First-principles data

- MgHgZn2Se4 (No. 115): GLLB-SC mh* (harmonic average over directions) 0.311 m_0
- SrLaAg2Ga2 (P-3m1): DFT-PBEsol lowest optical phonon frequency at Γ (imaginary shown as negative) 67.12 cm-1
- Ti2WNi (No. 225), +1.5% uniaxial strain along [001]: EAM (force field) V/N 16 Å³ per atom
- Al5NP3As (No. 44): DFT-r2SCAN average electron effective mass 0.33 m_0
- MgIn2GeN4 (No. 121): DFT-r2SCAN calculated Eg 1.2 eV
- YbHgSn (No. 186), +2% biaxial strain in the (0001) plane: HSE03 strain-induced change in total energy 7.811 meV per atom, mean in-plane normal stress in the tension-positive convention 2.182 GPa
- Cu7Ge (No. 225): HSE12s V/N 12 Å³ per atom
- Mg5Zn (No. 187): DFT-HSE06 V/N 22 Å³ per atom
- BaMg2Cu2 (No. 139): DFT-PBEsol lowest optical phonon frequency at Γ (imaginary shown as negative) 95.49 cm-1
- Au2Ni2SnSb (No. 107): SevenNet-l3i5 (machine-learned potential) lowest optical phonon frequency at Γ (imaginary shown as negative) 49.34 cm-1
- C14 ZrAl2 (No. 194): DFT-HSE06 DOS within ~0.4 eV of EF 0.269 states/eV per atom
- Mg2Pt6B (Fm-3m): DFT-PBEsol DOS within ~0.2 eV of EF 0.529 states/eV per atom, shear modulus (VRH average) 63.86 GPa, modulus of elasticity (Hill average) 173.9 GPa, c11 288.8 GPa, c12 169.2 GPa, c44 66.73 GPa
- TaMoN2 (No. 174): PET-OMat-S (machine-learned potential) V/N 11 Å³ per atom
- Ti2Rh (No. 139), -1.2% biaxial strain in the (001) plane: DFT-PBEsol lowest optical phonon frequency at Γ (imaginary shown as negative) 181.5 cm-1
- SrCaSb4 (No. 2): DFT-HSE06 V/N 31 Å³ per atom
- CsRbHgGeSe4 (No. 23): PET-OMAD-S (machine-learned potential) V/N 30 Å³ per atom
- SrZrF6 (No. 225): optB88-vdW (remark: doubtful) mh* (harmonic average over directions) 6.060 m_0
- W2Cr3Fe (No. 38), on the lattice of W2Cr3Mo: AM05 DOS within ~0.2 eV of EF 1.009 states/eV per atom, spin polarization around the Fermi energy 36.32 %, highest spin magnetic moment among all atomic sites 1.899 μB
- PdCuIn4 (No. 97): DFT-r2SCAN V/N 20 Å³ per atom
- Mn2OsSi (No. 47): MACE-MPA-0 (machine-learned potential) lowest optical phonon frequency at Γ (imaginary shown as negative) 50.46 cm-1
- Sr3Ag2Mg2P4 (P-3m1): AM05 V/N 23 Å³ per atom
- Pd3Pt5Ag (No. 44): DFT-r2SCAN average distance from Pd to its 12 nearest neighbors 2.787 Å
- RbKCaH4 (No. 107), +1.8% shear strain between [001] and [100]: DFT-r2SCAN total (electronic + ionic) dielectric constant 11
- La2TeSeS (P2/m): r2SCAN+D3(BJ) theoretical density 5.065 g cm⁻³, mean nearest-neighbour (NN) spacing 2.962 Å, lattice parameter along the a axis 7.678 Å, cell parameter along the b axis 4.450 Å, unit-cell edge length c 10.11 Å, conventional-cell β 101.4 degrees
- BaLa2Hg3 (No. 123): HSEsol DOS within ~0.2 eV of EF 0.769 states/eV per atom
- Heusler VFe2Si, at 7.5 GPa: OFR2 V/N 10 Å³ per atom [measured: VFe2Si (Fm-3m) at ambient pressure: volume 11.15 Å³/atom (diffraction)]
- KNdSe2 (R-3m): DFT-r2SCAN highest spin magnetic moment among all atomic sites 3.039 μB
- BN (No. 216), +2.25% shear strain between [110] and [001]: PET-OMat-S+D3(BJ) (machine-learned potential) strain-induced change in total energy 3.695 meV per atom, tangential stress 9.418 GPa
- CrS2 (P-3m1): DFT (LDA) DOS within ~0.4 eV of EF 0.666 states/eV per atom, spin polarization around the Fermi energy 79.24 %, highest spin magnetic moment among all atomic sites 2.385 μB
- MgCdZn2TeSe3 (No. 8): DFT-r2SCAN average ε∞ 6.121, orientationally averaged refractive index in the long-wavelength limit 2.474
- Sb2Te5 (No. 43): BLYP average electron effective mass 0.29 m_0
- Bi2SiO5 (No. 36), +3.6% shear strain between [001] and [010]: DFT-HSE06 calculated Eg 4.0 eV